Simulation summary

At the PBE level, Co1 Mn4 Ni2 Pt1 (P4mm, no. 99) shows a calculated electronic band gap of 0.00 eV.
According to HSE06@PBE, Nb1 O3 Rb1 (Pm, no. 6) (on the lattice of KNbO3) (remark: doubtful: the cells may differ in a second way, such as a distortion that only some of them made, so their differences needn't come from the stated change) has a calculated electronic band gap of 3.47 eV.
According to HSE06@PBE, LaOI (P4/nmm) has a calculated electronic band gap of 5.13 eV. Experiment gives LaOI (P4/nmm) an optical gap of 4.82 eV (powder, diffuse reflectance edge).
According to LAK, As1 In4 N3 (Amm2, no. 38) (-2% biaxial strain in the (010) plane) has a calculated electronic band gap of 0.00 eV.
According to HSE06@PBE, Ge3 N8 Si1 Sn2 (C2/m, no. 12) (+1.6% uniaxial strain along [100]) has a calculated electronic band gap of 2.12 eV.
According to PBE0@PBE, Bi1 P1 Se4 (Cmcm, no. 63) has a calculated electronic band gap of 1.79 eV.
At the optB88-vdW level, Ge1 Si1 (Cm, no. 8) shows a calculated electronic band gap of 0.62 eV. In experiments on Si0.5Ge0.5 (alloy, amorphous), the optical gap is 1.43 eV (film, hydrogenated a-Si,Ge:H, about 50 at.% Ge, magnetron sputtered, Tauc plot).
At the rSCAN level, Ge1 Hg4 S6 (Cc, no. 9) shows a calculated electronic band gap of 0.60 eV.
According to HSE06@PBE, MgSiAs2 (Pna21) has a calculated electronic band gap of 2.04 eV. Measurements on MgSiAs2 (I-42d) find an optical gap of 1.83 eV (at an unstated temperature).
According to TPSS, Nb6PbGe (P-6m2) has a calculated electronic band gap of 0.00 eV.
At the HSEsol level, Ga2 Ru1 (Fddd, no. 70) shows a calculated electronic band gap of 0.59 eV. Experiment gives it a band gap of 0.42 eV (thermal gap).
According to HSE06@PBE, defect stannite ZnIn2Se4 (I-42m) has a calculated electronic band gap of 1.68 eV. Experimentally, ZnIn2Se4 (I-42m) has a band gap of 1.82 eV (film, 293 K, optical absorption).